DFT results

r²SCAN predicts that Ca4Rh5Si3 in C2/m has an enthalpy of formation of -0.71 eV atom⁻¹.
r²SCAN+D4 gives CF6OS2 in P1 an enthalpy of formation of -1.48 eV atom⁻¹.
r²SCAN predicts that ilmenite NiTiO3 in R-3 has a modulus of elasticity in shear of 91 GPa and a tensile modulus of 239 GPa.
r²SCAN gives Cs2HfO9Zr3 in R3m an enthalpy of formation of -3.24 eV atom⁻¹.
GGA-PBE gives ZrAu in Pm-3m a cell volume per atom of 20.2 Å³ per atom.
r²SCAN gives AgAt4Cs2Fr in Cm an enthalpy of formation of -1.20 eV atom⁻¹.
GGA-PBE gives AgCrF6Mn in R3 a cell volume per atom of 14.2 Å³ per atom.
r²SCAN predicts that F6MgSi in P-31c has a cell volume per atom of 10.6 Å³ per atom.
r²SCAN predicts that MnCo2Zn2 in P41212 has a net magnetization of 1.41 μB/atom.
a learned potential, on a structure that the potential relaxed and DFT didn't gives Y2Co9Ni6Cu2 in R-3m a volume of the MLFF-optimized structure without DFT optimization of 12.59 Å³ per atom, a MLIP formation energy (MLIP-relaxed structure, no DFT relaxation) of -0.134 eV atom⁻¹ and a MLIP energy above competing phases (MLIP-relaxed structure, no DFT relaxation) of 38 meV/atom.
GGA-PBE gives O6Ti2Zr in P4_2/mnm a theoretical bandgap of 2.12 eV.
r²SCAN predicts that Cu2NpSi2 in I4/mmm has a theoretical bandgap of 0.00 eV.
r²SCAN predicts that Mg3Tm in P6_3/mmc (spin-restricted) has a cell volume per atom of 24.3 Å³ per atom.
r²SCAN+rVV10 predicts that BrNSr2 in R-3m has a cell volume per atom of 24.1 Å³ per atom. Experiment gives it a volume of 24.37 Å³/atom (diffraction).
r²SCAN+U predicts that Co3Mn2Na4O10 in P-1 has a cell volume per atom of 10.1 Å³ per atom.
r²SCAN gives Re2Rh in Cmcm a cell volume per atom of 14.3 Å³ per atom.